Computed values

Experiment gives Cu2GeO4 (I41/amd) an ordered moment of 0.89 μB (for Cu, 2 K, neutron powder diffraction). With r²SCAN+U, we obtain for Cu2GeO4 in I41/a a largest atomic moment of 0.69 μB, a magnetisation of 0.00 T and a lead of parallel spins over the best other order of -29 meV per magnetic atom.
Calculations on Cr3HfV2Te6 in P-31m with r²SCAN+rVV10 yield a volume of 23.6 Å³/atom.
With HSE06, we obtain for Be3(BO3)(CO3)(OH) in P1 a computed band gap of 7.44 eV.
Calculations on RuInO3 in P63 with r2SCAN yield a volume of 11.6 Å³/atom.
With r²SCAN+U, we obtain for Mo5Ru3Na3O24 in P1 a computed least direct gap of 0.56 eV.
Calculations on ZrCoPd2 in Fm-3m with r2SCAN yield a magnetic moment of 0.00 μB/atom.
With a study of an altermagnet's splitting in HSE06 (with r²SCAN+U's k-mesh correction), we obtain for Cu2O(SO4) in Fddd (remark: from a coarse k-mesh) a mean altermagnetic splitting in HSE06 of 0.074 eV.
With r2SCAN, we obtain for In3B4 in P-1 a volume of 16.2 Å³/atom.